Computed values

Hg₄SeTe₃ in R3m (under uniaxial strain of +0.5% in the [0001] direction) was studied in Stillinger-Weber (force field), where its mean atomic volume equals 32.3 Å³/atom.

InAlN₂ in P3m1 was studied in r2SCAN, where its mean atomic volume equals 12.9 Å³/atom.

Ge₃Si₃N₈ in R3 was studied in PBE, where its mean atomic volume equals 10.7 Å³/atom.

RuCo₇ in Cmm2 was studied in PET-OMat-S (machine-learned potential), where its mean atomic volume equals 11.1 Å³/atom.

TiMoN₂ in P3̄m1 was studied in MACE-MPA-0 (machine-learned potential), where its mean atomic volume equals 9.9 Å³/atom.

Within PET-OMat-S (machine-learned potential), Li2BiNbO6 in Amm2 (-1.5% uniaxial strain along [010]) is found to have a mean atomic volume of 15.3 Å³/atom.

Within PBE+D3, wurtzite magnesium telluride in P6₃mc (pressurized to 3 GPa) is found to have a mean atomic volume of 31.0 Å³/atom. Experiment gives MgTe (P63mc) at ambient pressure a volume of 33.00 Å³/atom (diffraction).

HfAuGa in P6̄m2 was studied in PBE, where its mean atomic volume equals 18.3 Å³/atom.

CoCu2Ag in P2/m was studied in EAM (force field), where its mean atomic volume equals 13.3 Å³/atom.

V₅CN₄ in R3̄m (-2% biaxial strain parallel to (112̄0)) was studied in PET-OMAD-S (machine-learned potential), where its mean atomic volume equals 8.3 Å³/atom.

In₄NPAs₂ in P4̄2m (pressurized to 2 GPa) was studied in GFN1-xTB (tight binding), where its mean atomic volume equals 23.7 Å³/atom.

GeFe2O4 in Fd-3m (+2.4% biaxial strain in the (110) plane) was studied in MACE-MPA-0 (machine-learned potential), where its mean atomic volume equals 11.5 Å³/atom. Experimentally, unstrained GeFe2O4 (Fd-3m) has a volume of 10.63 Å³/atom (diffraction).

TiTaWCo9 in P4mm was studied in EAM (force field), where its mean atomic volume equals 12.4 Å³/atom.

Ba10InAl10Sn in Pmm2 was studied in MACE-MPA-0 (machine-learned potential), where its mean atomic volume equals 32.7 Å³/atom.

Within vdW-DF-cx, Mg₂AsBr in R3m is found to have a mean atomic volume of 29.4 Å³/atom.

Within PBEsol, Hf₂ZrTiO₈ in C2/m is found to have a mean atomic volume of 10.3 Å³/atom.

Within RPBE, sodium oxide (Na₂O) in Pn3̄m is found to have a mean atomic volume of 22.5 Å³/atom. Experimentally, Na2O (Fm-3m) has a volume of 14.25 Å³/atom (diffraction).

Al₃P₂As in Imm2 was studied in PW91, where its mean atomic volume equals 22.0 Å³/atom.

Within r2SCAN, tetragonal BaTiO3 in P4mm (-2.4% biaxial strain in the (110) plane) is found to have a mean atomic volume of 12.5 Å³/atom. Experimentally, unstrained BaTiO3 (P4mm) has a volume of 12.81 Å³/atom (298 K, diffraction).

HfNbGe2O8 in I-4m2 was studied in PBE, where its mean atomic volume equals 11.9 Å³/atom.

TaW2N3 in P-62c was studied in PBEsol, where its mean atomic volume equals 10.2 Å³/atom.

Co₁₀Rh₅Ni in Pm was studied in PET-OMat-S (machine-learned potential), where its mean atomic volume equals 12.0 Å³/atom.

zinc-blende cadmium sulphide in F4̄3m (-3% biaxial strain parallel to (111)) was studied in Stillinger-Weber (force field), where its mean atomic volume equals 23.7 Å³/atom. Experiment gives unstrained CdS (F-43m) a volume of 24.81 Å³/atom (diffraction).

Within PBEsol, PtNiAl₃ in P3m1 (-0.5% biaxial strain parallel to (112̄0)) is found to have a mean atomic volume of 14.6 Å³/atom.

beta-copper(I) chloride (under uniaxial strain of -2% in the [112̄0] direction) was studied in PBE, where its mean atomic volume equals 19.9 Å³/atom. Experimentally, unstrained CuCl (P63mc) has a volume of 21.25 Å³/atom (diffraction).

zinc-blende SnGe (pressurized to 1.5 GPa) was studied in GFN1-xTB (tight binding), where its mean atomic volume equals 27.7 Å³/atom.

KAlSTe in Pmm2 was studied in PBEsol, where its mean atomic volume equals 31.5 Å³/atom.

Hg₅SeTe₄ in Imm2 was studied in Stillinger-Weber (force field), where its mean atomic volume equals 32.5 Å³/atom.

Within WC, lead telluride (PbTe) in P6₃/mmc is found to have a mean atomic volume of 41.5 Å³/atom. When PbTe (Fm-3m) is measured, the volume is 33.36 Å³/atom (120 K, diffraction).

Within PET-OMAD-S (machine-learned potential), lead(II) sulfide (PbS) in P6₃/mmc is found to have a mean atomic volume of 31.4 Å³/atom. In the lab, PbS (Fm-3m) shows a volume of 26.06 Å³/atom (250 K, diffraction).

brookite titanium dioxide in Pbca was studied in PBEsol, where its mean atomic volume equals 10.7 Å³/atom. When it is measured, the volume is 10.72 Å³/atom (diffraction).

LaTiNO₂ in Pmma (pressurized to 5 GPa) was studied in r2SCAN, where its mean atomic volume equals 12.0 Å³/atom.